| Compound | Space group | Case | expt. | Method | Remark | Result |
|---|---|---|---|---|---|---|
| Y2Mo2O7 | Fd-3m | Lu substituting for Y, 1 in 8 | - | r2SCAN meta-GGA | - | electronic DOS in a window of about ±0.4 eV centered on the Fermi energy 0.225 states/eV per atom; spin polarization around the Fermi energy 99.97 %; total spin magnetic moment of the cell 16 Bohr magnetons; largest local magnetic moment (spin contribution) 1.172 Bohr magnetons |
| tetragonal Pb4SSe3 | P4/mmm, No. 123 | As-on-Se substitution (site 2 of 2), 1 out of 12 | - | DFT (PBEsol) | doubtful | total spin magnetic moment of the cell 0.253 Bohr magnetons; largest local magnetic moment (spin contribution) 0.042 Bohr magnetons |
| trigonal In3GaP3As | P3m1, No. 156 | neutral missing As atom, cell size N_atoms = 32 | - | MS0 | doubtful: the moment doesn't fit the electron count, so bands are partly filled on this k-mesh | total spin magnetic moment of the cell 0.550 Bohr magnetons; largest local magnetic moment (spin contribution) 0.052 Bohr magnetons |
| rhombohedral KInO2 | R-3m, No. 166 | neutral K interstitial, 28-atom cell, chemical potentials of the pure elements | - | SevenNet-l3i5 (machine-learned potential) | - | formation enthalpy 3.6 eV |
| BaCaCdSb2 | Cmc21 | - | - | WC | - | calculated minimum vertical band gap 0.565 eV |
| tetragonal Sc12GaAl3 | P4/mmm, No. 123 | - | - | HISS | - | electronic DOS in a window of about ±0.4 eV centered on the Fermi energy 1.048 states/eV per atom |
| tetragonal TaNb4Mn5 | P4/mmm, No. 123 | (101) surface, 11.9 Å thick film | - | DFT (PBEsol) | - | work function 3.9 eV |
| tetragonal Cs4CrS4 | I-42m, No. 121 | - | - | PET-OMat-S (machine-learned potential) | - | volume 38 Å³/atom |
| trigonal Sc3RuCoGa4 | P3, No. 143 | Cd-on-Ga substitution (4-fold site), 1 out of 12 | - | DFT (PBEsol) | - | electronic DOS in a window of about ±0.4 eV centered on the Fermi energy 0.578 states/eV per atom |
| LaYZnAl | F-43m | neutral Al-on-Y antisite, 32-atom cell | - | r2SCAN meta-GGA | - | mean radial shift ⟨Δr⟩ of the defect's first neighbours (negative if inward) -0.045 Å; largest displacement of a host atom 0.159 Å |
| Mn2Pd5Cu | I4/mmm | - | - | r2SCAN meta-GGA | - | length of lattice vector a 5.542 Å; unit cell dimension c 7.526 Å |
| tetragonal ScZr2Ni2 | P4/mbm, No. 127 | (100) surface, 7.3 Å thick film | - | r2SCAN meta-GGA | - | surface energy per unit area 1.8 J/m2 |
| tetragonal Sr2SnO4 | P4_2/ncm, No. 138 | - | Sr2SnO4 (Cmce): optical gap 4.6 eV (roughly, at an unstated temperature, by optical absorption) | PBEsol+SOC | - | calculated width of the largest electronic gap close to EF 2.919 eV; calculated energy gap between occupied and unoccupied states 2.919 eV |
| tetragonal Mo2WAl | P4/mmm, No. 123 | - | - | LAK | - | electronic DOS in a window of about ±0.4 eV centered on the Fermi energy 0.763 states/eV per atom |
| monoclinic CaAs2 | P2_1/m, No. 11 | - | - | SevenNet-0 (machine-learned potential) | doubtful: it relaxed to a cell whose proportions differ from the given one's by over 8% | lowest zone-centre optic mode frequency (negative when imaginary) 52.51 cm^-1 |
| LaVO3 | - | film, in (100) orientation,, ≈8-Å-thick layer | - | HSE06 hybrid DFT | not the ground state | ionization potential (IP) 4.4 eV |
| trigonal Ta4W2Mo3 | P-3m1, No. 164 | Hf-on-Ta substitution (next to 7 Mo, 4 Ta and 3 W), with 25% hafnium | - | HSE06 hybrid DFT | - | electronic DOS in a window of about ±0.4 eV centered on the Fermi energy 0.641 states/eV per atom |
| orthorhombic VPd2Cu | Fmmm, No. 69 | - | - | r²SCAN+rVV10 | - | electronic DOS in a window of about ±0.4 eV centered on the Fermi energy 0.669 states/eV per atom; largest local magnetic moment (spin contribution) 1.867 Bohr magnetons |
| rhombohedral CuHfNS | R-3m, No. 166 | I-on-S substitution, 1 out of 8 | - | DFT (PBEsol) | - | calculated width of the largest electronic gap close to EF 0.466 eV; calculated energy gap between occupied and unoccupied states 0.000 eV |
| trigonal In3Ga3N4As2 | P3m1, No. 156 | neutral missing In atom (site 2 of 3), cell size N_atoms = 36 | - | DFT-LDA | - | electronic DOS in a window of about ±0.4 eV centered on the Fermi energy 0.127 states/eV per atom |
| orthorhombic Mg2InBi | Pmmn, No. 59 | (100) surface, 10.6 Å thick film | - | r2SCAN meta-GGA | doubtful: the cells may differ in a second way, such as a distortion that only some of them made, so their differences needn't come from the stated change | work function 3.7 eV |
| hexagonal La5Si3O | P6_3/mcm, No. 193 | F-on-O substitution, 1 out of 4 | - | mBEEF | - | electronic DOS in a window of about ±0.4 eV centered on the Fermi energy 0.559 states/eV per atom |
| cubic SrTl | Pm-3m, No. 221 | (110) surface, 8.5 Å thick film | - | HSE06 hybrid DFT | doubtful: it includes the strain energy of another functional's geometry | surface energy per unit area 0.6 J/m2 |
| RuCoCu2Al6 | P3m1 | (11-20) surface, 6.1 Å film | - | WC | - | work function 4.5 eV |